Calculated properties

A tellurium atom occupying an aluminum lattice site in B3 aluminum monophosphide (3.7% Te doping) was studied in optB86b-vdW (remark: doubtful), where its net μ_spin per cell equals 0.002 μB and its largest on-site spin moment equals 0.000 μB.

The (112̄0) surface of zirconium titanium arsenide (Zr₃TiAs₄) (P3m1, #156) (3.7 Å thick) was studied in GGA-PBEsol, where its electronic DOS in a window of about ±0.2 eV centered on the Fermi energy equals 0.547 states/eV per atom.

Within GGA-PBEsol, Ir₄Pt₂Al₃Co₃ intermetallic (I4/mmm, #139) is found to have a ΔE_mix vs. P4/mmm Ir₂PtAl₃ and P4/mmm Ir₂PtCo₃ of 55.04 meV per atom, a Poisson's ratio (Voigt–Reuss–Hill average) of 0.309, a longitudinal sound velocity vl (polycrystalline) of 5.185 km/s, a vt (polycrystal) of 2.725 km/s and a ΘD (elastic) of 384.4 K.

Within GGA-PBEsol, dinickel orthosilicate (Ni₂SiO₄) (Fd3̄m, #227) is found to have a largest on-site spin moment of 1.577 μB. Experiment gives Ni2SiO4 (Pnma) an ordered moment of 2.03 μB (for Ni, 2 K, neutron powder diffraction).

Within HSE06 hybrid DFT, the (010) surface of CoSn₄ intermetallic (Ccce, #68) (17.2 Å thick) is found to have a vacuum work function of 4.31 eV.

The (110) surface of SrScCuTe3 (Cmcm) (12.1 Å film) was studied in HSE06 hybrid DFT, where its ⟨dNN⟩ equals 2.742 Å, its slab thickness between the outermost nuclei equals 11.23 Å and its shortest interatomic distance d_min equals 2.539 Å.

A neutral vacancy on the sulfur sublattice (site 5 of 8) in tantalum tungsten vanadium sulfide (Ta₂WVS₈) (P3m1, #156) (36-atom supercell) was studied in rVV10, where its electronic DOS in a window of about ±0.4 eV centered on the Fermi energy equals 0.505 states/eV per atom, its spin polarization ratio near the Fermi energy equals 6.13 %, its net μ_spin per cell equals 1.538 μB and its largest on-site spin moment equals 0.447 μB.

Within MACE-MPA-0 (machine-learned potential), a neutral vacancy on the titanium sublattice (site 2 of 3) in titanium tantalum carbide (Ti₅TaC₅) (P1̄, #2) (supercell size: 33 atoms, reference: pure elements) is found to have a formation energy E_f of 6.21 eV.

A (111) film of YbIn₃ intermetallic (thickness of about 8 Å, with substitution of the outermost In by Sn) was studied in GGA-PBEsol (remark: doubtful), where its electronic DOS in a window of about ±0.2 eV centered on the Fermi energy equals 0.219 states/eV per atom.

Within HSE06 hybrid DFT, Y2Sc5InN8 (P4/mmm) is found to have a calculated widest band gap in the vicinity of the Fermi level of 1.191 eV and a calculated occupied-unoccupied gap of 1.191 eV.

The (001) surface of rubidium beryllium fluoride (RbBeF₃) (P2₁2₁2₁, #19) (6.3 Å thick) was studied in r2SCAN meta-GGA, where its surface energy equals 0.16 J m-2.

Within HSE06+D3(BJ), Sb substituting for Se (site 3 of 5) in TiSn4Se10 (P-3m1) (2.5% Sb) is found to have a calculated occupied-unoccupied gap of 0.000 eV and a calculated widest band gap in the vicinity of the Fermi level of 0.285 eV.

A tellurium atom occupying a chlorine lattice site in cesium thallium rhodium chloride (Cs₂TlRhCl₆) (Fm3̄m, #225) (1 out of 24) was studied in r2SCAN+D3(BJ), where its net μ_spin per cell equals 1 μB and its largest on-site spin moment equals 0.375 μB.

Within HSE06 hybrid DFT, silver zinc gallium selenide (AgZn₂GaSe₄) (Fmm2, #42) is found to have a calculated bandgap of 1.80 eV.

A mercury atom occupying an aluminum lattice site in CaF2-type platinum dialuminide (1 out of 16) was studied in WC, where its electronic DOS in a window of about ±0.4 eV centered on the Fermi energy equals 0.384 states/eV per atom.

The (101) surface of ruthenium palladium silicide (Ru₄PdSi₅) (P4/mmm, #123) (11.4 Å thick) was studied in mBEEF (remark: doubtful: it includes the strain energy of another functional's geometry), where its surface energy equals 2.26 J m-2.

Within HSE06 hybrid DFT, AgSbH5F (I4mm) (remark: doubtful: it includes the strain energy of another functional's geometry) is found to have a ΔE_mix vs. Fm3̄m AgSbF₆ and Fm3̄m AgSbH₆ of -16.60 meV per atom.

A neutral aluminum-on-vanadium antisite defect in VCo₉Al₂ intermetallic (P4/mmm, #123) (48-atom supercell) was studied in GGA-PBEsol (remark: doubtful), where its electronic DOS in a window of about ±0.4 eV centered on the Fermi energy equals 1.423 states/eV per atom and its largest on-site spin moment equals 1.290 μB.

Within MS-PBEl, a cadmium atom occupying a manganese lattice site in TiMoMn₄ intermetallic (F4̄3m, #216) (1 out of 16) (remark: doubtful: it includes the strain energy of another functional's geometry) is found to have a substitutional energy of 2.22 eV.

Within GGA-PBEsol, a chlorine atom occupying a sulfur lattice site (site 2 of 6) in AgP₂BiS₆ (P1̄, #2) (1 out of 24) is found to have a substitutional energy of 0.57 eV.

CaMg₃Zn intermetallic (P2₁/m, #11) was studied in HSE06 hybrid DFT (remark: doubtful: it includes the strain energy of another functional's geometry), where its E_form equals -0.10 eV/atom.

Within r2SCAN meta-GGA, the (001) surface of Au₂Ag₃ intermetallic (Immm, #71) (7.2 Å thick) is found to have a ⟨dNN⟩ of 2.820 Å, a slab thickness between the outermost nuclei of 5.625 Å and a shortest interatomic distance d_min of 2.813 Å.

Within DFT-LDA, a neutral vacancy on the carbon sublattice (next to 4 Si) in Ti₂Si₃C₅ (Imm2, #44) (supercell size: 50 atoms, reference: pure elements) (remark: doubtful: it includes the strain energy of another functional's geometry) is found to have a formation energy E_f of 2.10 eV.

A sheet of indium gallium selenide (InGaSe₂) (Pmm2, #25) (2L) was studied in vdW-DF2, where its VBM depth below vacuum equals 5.95 eV.

rubidium cobalt fluoride (Rb₂CoF₆) (Fm3̄m, #225) was studied in GGA-PBEsol (remark: doubtful), where its volume per atom equals 16.4 A^3/atom. Experiment gives Rb2CoF6 (Fm-3m) a volume of 16.82 Å³/atom (diffraction).

In2Ga3P3As2 (Cm) was studied in HSE06 hybrid DFT, where its calculated widest band gap in the vicinity of the Fermi level equals 0.959 eV and its calculated occupied-unoccupied gap equals 0.959 eV.

Pb2Ge8Se3STe6 (Cm) was studied in r2SCAN meta-GGA, where its average distance between S and its 3 nearest neighbours equals 2.519 Å and its average distance between Se and its 3 nearest neighbours equals 2.721 Å.

scandium indium telluride (ScInTe₃) (Cmc2₁, #36) was studied in HSE03, where its calculated Eg (direct) equals 1.091 eV and its directional harmonic mean hole mass ⟨1/mh*⟩⁻¹ equals 0.388 m₀.

MgLi₂SiS₄ (I4̄2m, #121) was studied in optB88-vdW, where its incompressibility equals 44 GPa.

The (11-20) surface of Ag2PbMnCl6 (R-3) (13.3 Å film) was studied in r2SCAN meta-GGA, where its net magnetic moment μ equals 0.50 μ_B/atom.

the Cu₂ZnSiS₃Se(010) surface (Cm, #8) (3.7 Å thick) was studied in GGA-PBEsol, where its calculated Eg (direct) equals 2.154 eV.

Within MACE-MPA-0 (machine-learned potential), Sc4Cu3AgO8 (R-3m) is found to have an E_form of -2.47 eV/atom.